Computed values

| Crystal | Space group | Case | Theory | Remark | Highest Γ-point phonon frequency [1/cm] | experimental value |
|---|---|---|---|---|---|---|
| V6Pd2CuAu | Amm2 | - | PBEsol | without LO-TO splitting | 319 | - |
| TiNi5 | Cmmm | - | PBEsol | without LO-TO splitting | 282 | - |
| Ga2Al2BAs5 | R3m | - | GFN1-xTB (tight binding) | without LO-TO splitting | 587 | - |
| NbPt | Pmma | - | optB86b-vdW | without LO-TO splitting | 211 | - |
| Mg3CdS4 | R-3m | - | PBEsol | without LO-TO splitting | 374 | - |
| solid hydrogen peroxide (HO) | - | under 2 GPa | HSE06+D3 | without LO-TO splitting | 3388 | - |
| LiFeF6 | P312 | at the lattice parameters of LiRuF6 | GAM | without LO-TO splitting | 589 | - |
| RbKSe | P4_2/mmc | - | PBEsol | without LO-TO splitting | 130 | - |
| InPS3Se | P1 | - | PBEsol | without LO-TO splitting | 536 | - |
| zincblende SiGe | - | under 3 GPa | PET-OMAD-S (machine-learned potential) | without LO-TO splitting | 418 | Si0.5Ge0.5 (diamond-type random alloy, Fd-3m): highest zone-centre phonon 490 cm⁻¹ (film, 300 K, Raman scattering) |
| Pb2CdSn2S5 | R-3m | - | PBEsol | without LO-TO splitting | 239 | - |
| In2PBi | R3m | at the lattice parameters of In2PSb | PET-MAD-S 1.6 (machine-learned potential) | without LO-TO splitting | 332 | - |
| KNbF6 | Fm-3m | - | PBEsol | without LO-TO splitting | 670 | - |
| Hg3ZnSeTe3 | Pmm2 | +1.6% biaxial strain in the (001) plane | PET-OMAD-S (machine-learned potential) | without LO-TO splitting | 178 | - |
| Al3P2As | I-4m2 | +0.5% (110) biaxial strain | PBEsol | without LO-TO splitting | 435 | - |
| SrNiAu2 | R3m | - | PBEsol | without LO-TO splitting | 204 | - |
| ZrTe2 | R-3m | under 3 GPa | LDA | without LO-TO splitting | 232 | - |
| Ba2CuTeO6 | I4/mmm | - | PBEsol | without LO-TO splitting | 619 | - |
| LaCuSn | P63mc | on the lattice of LaAuSn | PBEsol | without LO-TO splitting | 143 | - |
| LaHS2 | P2_1/m | -2% strain applied along the [100] axis | HSE06 | without LO-TO splitting | 2707 | - |
| Cs2VI3F | Immm | +1% strain applied along the [010] axis | r2SCAN | without LO-TO splitting | 263 | - |
| InMnGaF6 | P312 | +3% (0001) biaxial strain, out-of-plane dimension fixed | r2SCAN | without LO-TO splitting | 494 | - |
| In3NAs2 | P3m1 | +2% (10-10) biaxial strain, out-of-plane dimension fixed | PET-MAD-S 1.6 (machine-learned potential) | without LO-TO splitting | 487 | - |
| In5GaP4Sb2 | C222 | uniaxial ε_[010] = +1%, ε⊥ = 0 | HSE06 | without LO-TO splitting | 328 | - |
| MgZnCd2Te4 | Cm | +3% biaxial strain in the (010) plane, other dimensions held | PBEsol | without LO-TO splitting | 237 | - |
| Ta3TiW4 | Cmmm | - | PET-MAD-S 1.6 (machine-learned potential) | without LO-TO splitting | 245 | - |
| SnGe5 | Imm2 | - | LDA | without LO-TO splitting | 286 | - |
| InAl4BP6 | P3m1 | - | SevenNet-0 (machine-learned potential) | without LO-TO splitting | 523 | - |
| HgZnSSe | P3m1 | - | PBEsol | without LO-TO splitting | 273 | - |
| BN | F-43m | +3% shear strain between [110] and [001] | CHGNet 0.3.0+D3(BJ) (machine-learned potential) | without LO-TO splitting | 829 | unstrained BN (zinc blende, F-43m): highest zone-centre phonon 1055 cm⁻¹ (UV Raman) |
| MgRuGa | Pmmm | +2.4% (100) biaxial strain, out-of-plane dimension fixed | HSE06 | without LO-TO splitting | 280 | - |
| LaZrNi2Ge2 | P-3m1 | - | SevenNet-0 (machine-learned potential) | without LO-TO splitting | 206 | - |